DFT results

| compound | symmetry | case | method | volume [Å³ per atom] | expt. |
|---|---|---|---|---|---|
| rhombohedral NbKO3 | R3m | started as R3m | PBEsol | 13 | NbKO3 (P4mm): volume = 12.98 Å³/atom (diffraction) |
| Mo2SSe2Te | P3m1 | P3m1 order with 27% unlike pairs | MACE-MPA-0+D3(BJ) (machine-learned potential) | 21 | - |